Simulation summary

* WMoS2Se2 [P2/m]: r2SCAN+D3(BJ) computed bandgap 0.8 eV [experiment: WMoS2Se2 (alloy, P63/mmc): optical gap = 1.74 eV (nanostructure, UV-Vis absorbance)]
* VAlO3 [P2_1/m]: r2SCAN meta-GGA (remark: not the ground state) computed bandgap 0.9 eV
* Sr2AuSb(110) [Fm-3m], 13.7 Å film: HISS+SOC computed bandgap 0.5 eV
* LaRuSn(001) [C2/m], 14.9 Å film: HSE06 hybrid DFT computed bandgap 0.0 eV
* Zr5TiZn4 [P4/mmm], (110) surface, 9.2 Å film: r2SCAN meta-GGA computed bandgap 0.0 eV
* Au6GeBi2 [P-3m1]: MVS computed bandgap 0.0 eV
* La2PtPdAsP [Cm]: HSE06 hybrid DFT computed bandgap 0.0 eV
* K2MgGeS4 [C2]: GW (G0W0@PBE) computed bandgap 4.6 eV
* V2ZnN(10-10) [P6_3/mmc], 9.9 Å film: HSE06 hybrid DFT computed bandgap 0.0 eV
* Mg3CdTe4 [Pm-3m]: r2SCAN meta-GGA computed bandgap 0.0 eV [experiment: Mg3CdTe4 (alloy, F-43m): band gap = 2.8 eV (film)]
* Hg2SeTe(110) [Pmn2_1], 8.0 Å film: HSE06 hybrid DFT computed bandgap 1.9 eV
* BaSr4Ta4O15 [P3m1]: HSE06 hybrid DFT computed bandgap 4.5 eV
* NaCa3Bi2H [Immm]: HISS+SOC computed bandgap 1.3 eV
* Cd4S3Se [Pmn21], (010) surface, 14.4 Å film: DFT (PBEsol) computed bandgap 1.2 eV
* Pt8Ge [I4/mmm], (001) surface, 5.9 Å film: SCAN+rVV10 computed bandgap 0.0 eV
* CaZr4Zn5(110) [P4/mmm], 4.7 Å film: DFT (PBEsol) computed bandgap 0.0 eV
* Zr5Ni2 [C2/c]: HSE06 hybrid DFT computed bandgap 0.0 eV
* CrCoNiPt [Pmmm]: HISS computed bandgap 0.0 eV
* TiAg8 [I4/mmm]: HSEsol computed bandgap 0.0 eV
* La4Ag2O(001) [I4/mmm], 15.1 Å film: HSE06 hybrid DFT computed bandgap 0.0 eV
* Fe3Al2B2 [Cmmm], (110) surface, 11.4 Å film: optB88-vdW computed bandgap 0.0 eV
* WRh4Pt4 [I4/mmm], (110) surface, 11.5 Å film: DFT-LDA computed bandgap 0.0 eV
* Cd2Au2InSn [P-4m2]: HSE06 hybrid DFT computed bandgap 0.0 eV
* TiMo2NbTe8 [Pmm2]: HSE06 hybrid DFT computed bandgap 0.0 eV